Calculated properties

[GGA-PBEsol] TiO2-II [Pbcn], -0.8% uniaxial strain along [001] (remark: doubtful): mean electron effective mass = 1.99 m_e; vs expt.: unstrained TiO2 (anatase, I41/amd): electron mass = 1 m_e (approximate)
[HSE06@PBE] aluminum indium gallium sulfide (AlInGa₂S₆) [#146], +5.4% [0001]/[11̄00] shear strain (remark: doubtful: the step to a band edge, which was taken from another method's bands, may not hold here): theoretical band gap = 1.89 eV
[PBE+U] cobalt nickel zinc oxide (CoNiZn₈O₁₀) [#8]: volume = 12.4 Å³/atom
[GGA-PBEsol] elpasolite YLiCs₂Cl₆ (remark: without LO-TO splitting): highest zone-center phonon frequency = 282 cm-1
[DFT-LDA] titanium nitride (TiN) [#225], fixed ZrN cell: density of states within about 0.2 eV of the Fermi level = 0.558 states/eV per atom, mean Fermi velocity = 5.689 10⁵ m/s
[GGA-PBEsol] tin cadmium sulfide (SnCdS₂) [#99], at 1 GPa (remark: doubtful): density of states within about 0.2 eV of the Fermi level = 0.198 states/eV per atom
[MACE-MPA-0 (machine-learned potential)] Pt₃PO₄F₃ [#146]: volume = 17.3 Å³/atom
[GGA-PBE] Pd3Zn3Al2 [Pmm2]: volume = 14.8 Å³/atom
[GGA-PBEsol] SnTiBiLiO₆ [#146], uniaxial strain ∥ [112̄0]: +2.25%, transverse dimensions constant (remark: doubtful): hole mass (harmonic mean over directions) = 2.322 m_e
[r²SCAN] cubic Rb3Bi [Fm-3m]: formation energy = -0.47 eV/atom
[r2SCAN+rVV10] CaRuN2 [R3m]: theoretical band gap = 0.00 eV
[GGA-PBE] magnesium zinc selenide (MgZnSe₂) [#8]: formation energy = -0.94 eV/atom
[MACE-MPA-0+D3(BJ) (machine-learned potential)] Mg2Cd2CaZnSe6 [Cm]: bulk modulus = 46 GPa
[GFN1-xTB (tight binding)] wurtzite GaAs [P63mc]: volume = 24.1 Å³/atom; vs expt.: GaAs (F-43m): volume = 22.59 Å³/atom (diffraction)
[HSE] barium strontium hafnium oxide (BaSrHf₂O₆) [#123]: theoretical smallest direct gap = 5.509 eV
[GGA-PBEsol] Fe-Co-Pt compound Fe₂CoPt [#63]: volume = 12.2 Å³/atom